Calculated properties

DFT-PBEsol gives trigonal barium disilicide (uniaxial [11$\bar{2}$0] strain of -0.8%) an average volume per atom of 24.3 Å3/atom. As measured, unstrained BaSi2 (P-3m1) has a volume of 25.20 Å³/atom (diffraction).
r2SCAN+D3(BJ) gives PdNb$_2$S$_4$Se$_2$ (C2/m) an average volume per atom of 20.1 Å3/atom.
DFT (LDA) predicts that ordered Mg$_{0.75}$Hg$_{0.25}$O (R$\bar{3}$m) has an average volume per atom of 10.2 Å3/atom.
DFT-HSE06 predicts that Al$_5$As$_3$Se$_3$ (Pmm2) has an average volume per atom of 24.2 Å3/atom.
BEEF-vdW gives VNiSi (Imma) an average volume per atom of 11.9 Å3/atom.
DFT-r2SCAN predicts that MgHg$_3$ZnTe$_5$ (R3m) (under an applied pressure of 3 GPa) has an average volume per atom of 31.7 Å3/atom.
DFT-HSE06 gives TaVCN (P6$_3$mc) an average volume per atom of 9.9 Å3/atom.
HSE06+D3(BJ) predicts that ordered As$_{0.5}$P$_{0.5}$Bi$_2$ (Cm) has an average volume per atom of 28.2 Å3/atom.
PET-MAD-S 1.6 (machine-learned potential) predicts that CsCl-type ruthenium aluminide (-1.5% (110) biaxial strain) has an average volume per atom of 13.0 Å3/atom. In experiments on unstrained RuAl (Pm-3m), the volume is 13.39 Å³/atom (diffraction).
PET-OMAD-S (machine-learned potential) predicts that Sn6Si3Ge (R3m) (at 4.5 GPa) has an average volume per atom of 26.6 Å3/atom.
DFT-PBEsol predicts that Ta$_2$NiAl$_3$ (R$\bar{3}$m) has an average volume per atom of 14.5 Å3/atom.
DFT-PBEsol predicts that CaInGeH (P3m1) has an average volume per atom of 19.5 Å3/atom.